DFT results

formula, space group, measured, functional, remark, cell volume per atom [A^3/atom]
Ag4AlInGa2S8, C2/m, -, PET-OMAD-S (machine-learned potential), -, 21
Pt3Ni7 intermetallic, No. 25, -, PET-OMat-S (machine-learned potential), -, 12
Rb3TaSe3Te, Cmc21, -, r²SCAN, -, 38
MgCuAgTiS4, No. 82, -, PET-OMat-S+D3(BJ) (machine-learned potential), -, 21
marcasite-type CoSe2, -, CoSe2 (Pa-3): volume 16.76 Å³/atom (diffraction), r²SCAN, -, 17
iridium phosphide (IrP2), No. 14, -, r2SCAN+D3(BJ)-ATM, -, 15
La3CSb, No. 194, -, r2SCAN+SOC, -, 27
titanium platinum indium antimonide (Ti2Pt2InSb), No. 122, -, GGA-PBEsol, -, 19
manganese chromium cobalt germanide (Mn3CrCo4Ge4), No. 12, -, GGA-PBEsol, -, 12
barium aluminum oxide (Ba3AlO), No. 221, -, GGA-PBEsol, -, 31
Ni2Pd2Cu intermetallic, No. 63, -, HSE, doubtful: the cell isn't fully relaxed, 13
VMo4GeSi2, No. 140, -, r²SCAN, -, 14
vanadium manganese silicide (V5Mn6Si), No. 65, -, GGA-PBEsol, -, 11
cubic VN, -, volume 8.79 Å³/atom (diffraction), SCAN, -, 9
CaY2Te3, Immm, -, r²SCAN, -, 30
hafnium tantalum gallium silicide (Hf4Ta4Ga3Si), No. 3, -, HSE, -, 18
CdZnSiGeAs4, I-4, -, r²SCAN, -, 23
Pb2Sn2MgCdSe6, No. 5, -, HSE, -, 26
NaLi3Ru4O8, C2/m, -, MACE-MPA-0 (machine-learned potential), -, 10
In5PAsSb3, Imm2, -, r²SCAN, -, 32
Ca3PClI2, No. 123, -, r2SCANh, -, 31
barium magnesium nitride (BaMgN4), No. 5, -, PET-OMat-S (machine-learned potential), -, 16
Rh2Pt7 intermetallic, No. 162, -, PET-MAD-S 1.6 (machine-learned potential), -, 15
RhCo6Pd intermetallic, No. 38, -, PET-OMat-S (machine-learned potential), -, 12